With PET-OMAD-S (machine-learned potential), we obtain for WPdGe (P-62m, no. 189) an atomic volume of 14.9 Å3/atom. Calculations on Mg2PdZn (P4/mmm, no. 123) (-3% strain along the [110] axis, no transverse cell relaxation) with DFT (PBEsol) yield a N(E) within ~0.2 eV of E_F of 0.301 states/eV per atom and a σ (uniaxial, tension positive) of -5.267 GPa. With DFT (PBEsol), we obtain for M'-YTaO4 (P2/c, no. 13) a hole effective mass (harmonic mean over directions) of 2.071 m_e. With SevenNet-l3i5 (machine-learned potential), we obtain for PdNi (Pm-3m) a formation energy of 0.07 eV atom⁻¹. Calculations on ordered Zr0.5Ti0.5N (R-3m, no. 166) (+0.8% biaxial strain parallel to (0001)) with PET-MAD-S 1.6 (machine-learned potential) yield an energy difference ΔE with respect to the unstrained lattice of 1.681 meV per atom and a mean biaxial stress (tension positive) of 3.055 GPa. Calculations on ordered GaP0.875As0.125 (R3, no. 146) (-2% biaxial strain parallel to (0001)) with GFN1-xTB (tight binding) yield an energy difference ΔE with respect to the unstrained lattice of 6.768 meV per atom and a mean biaxial stress (tension positive) of -2.649 GPa. Calculations on KO3Cl (Pnma, no. 62) with DFT (PBE) yield an average electron effective mass of 3.37 m_e. Calculations on rock-salt BaO (Fm-3m, no. 225) with PET-OMat-S (machine-learned potential) yield a bulk modulus B of 68 GPa. As measured, it has a bulk modulus of 69 GPa (NaCl type). Calculations on CdCu3O4 (Pm) (at 10 GPa) with DFT (PBEsol) yield an electronic DOS g(E_F) of 0.575 states/eV per atom. Calculations on Ba4Fe2CuBi8 (I-42m, no. 121) with DFT (PBE) yield a formation energy of -0.36 eV atom⁻¹. With DFT-LDA, we obtain for Sr2HfMnO6 (I4/m, no. 87) (remark: doubtful) an average electron effective mass of 0.86 m_e. With DFT (PBE), we obtain for L12 ScAl3 (Pm-3m) (+0.75% biaxial strain in the (001) plane) a wavenumber of the lowest-lying optical phonon at the Brillouin zone centre (negative if imaginary) of 224.3 cm-1. With DFT (PBE), we obtain for Y2Ni3AsCl (R3m, no. 160) a N(E) within ~0.2 eV of E_F of 0.582 states/eV per atom. Calculations on ordered Sc0.875In0.125N (C2/m, no. 12) (+2.25% strain along the [010] axis, no transverse cell relaxation) with DFT (PBE) yield a hole effective mass (harmonic mean over directions) of 0.388 m_e, an energy difference ΔE with respect to the unstrained lattice of 5.799 meV per atom and a σ (uniaxial, tension positive) of 7.005 GPa. With PET-OMAD-S (machine-learned potential), we obtain for cubic TaC (external pressure of 3 GPa) a shear modulus (VRH average) of 159.5 GPa, a Hill-averaged Young's modulus of 410.3 GPa, a C11 of 691.2 GPa, a C12 of 134.3 GPa, a C44 of 107.9 GPa and a ν (Hill average) of 0.286. Experimentally, TaC (B1, Fm-3m) at ambient pressure has a C11 of 595 GPa (single crystal, ultrasonics), a C12 of 150 GPa (single crystal, neutron data) and a C44 of 153 GPa (single crystal, ultrasonics). Experimentally, TaC (Fm-3m) at ambient pressure has a shear modulus of 216 GPa (room-temperature experiment of Brown et al. 1966), a Young's modulus of 560 GPa and a Poisson's ratio of 0.24 (experiment of Brown et al. 1966). Calculations on Cd2SSe (Cm) with Stillinger-Weber (force field) yield an atomic volume of 26.2 Å3/atom. Calculations on AgPb (Pm-3m, no. 221) with PET-OMat-S (machine-learned potential) yield a formation energy of 0.08 eV atom⁻¹. With DFT (PBE), we obtain for Li4AgInSi2 (R-3m, no. 166) (lattice parameters set to Li4AgInGe2 values) a N(E) within ~0.2 eV of E_F of 0.328 states/eV per atom. With DFT (PBEsol), we obtain for ordered Sn0.5Si0.5O2 (C2221, no. 20) a density ρ of 3.591 g/cm^3, an average nearest-neighbor distance ⟨d_NN⟩ of 1.688 angstrom, a lattice parameter a of 7.209 angstrom, a unit cell dimension b of 7.234 angstrom, a unit-cell parameter c of 7.477 angstrom and an average distance from the Sn site to its 4 nearest neighbors of 1.945 angstrom. With CHGNet 0.3.0 (machine-learned potential), we obtain for Ti2GeO6 (C222, no. 21) an atomic volume of 19.3 Å3/atom. Calculations on Na2CO3 (C2/m, no. 12) with PBEsol+D3(BJ) yield an average electron effective mass of 0.62 m_e. With DFT (PBE), we obtain for K4Na4SiGe3As8 (C2, no. 5) a lattice parameter a of 9.429 angstrom, a unit cell dimension b of 12.93 angstrom, a unit-cell parameter c of 9.496 angstrom, a density ρ of 3.139 g/cm^3, an average nearest-neighbor distance ⟨d_NN⟩ of 2.774 angstrom and a cell angle beta (conventional cell) of 91.64 deg. With rev-vdW-DF2, we obtain for Pd3AlPb2Br2 (Imm2, no. 44) (external pressure of 4.5 GPa) a lattice parameter a of 3.915 angstrom, a unit cell dimension b of 4.361 angstrom, a unit-cell parameter c of 20.38 angstrom, a density ρ of 8.787 g/cm^3, an average nearest-neighbor distance ⟨d_NN⟩ of 2.682 angstrom and a d_min(Br–first shell) of 2.664 angstrom. Calculations on NbSF2 (P4/mmm, no. 123) with revPBE yield a C13 of 21.30 GPa, a C33 of 320.8 GPa, a C44 of 27.39 GPa, a ν (Hill average) of 0.308, a longitudinal wave velocity of the polycrystalline aggregate of 6.880 km s⁻¹ and a polycrystalline transverse sound velocity of 3.623 km s⁻¹.